crystal & symmetry & case & measured & method & maximum atom-resolved spin moment [μ_B] \\
\hline
GeCrTe3 & R-3, no. 148 & - & ordered moment 3 μB (layered van der Waals crystal, ferromagnetic, single crystal, for Cr, 10 K, magnetization) & DFT-LDA & 2.832 \\
CoCrS2Br2 & Pmm2, no. 25 & two-dimensional structure, 1L & - & rev-vdW-DF2 & 2.763 \\
Na2Cu2TeO6 & C2/m & - & - & GGA-PBE & 0.556 \\
VNbO4 & I4_1md, no. 109 & (110) slab, 4.7 Å thick film & - & PBE+U & 1.800 \\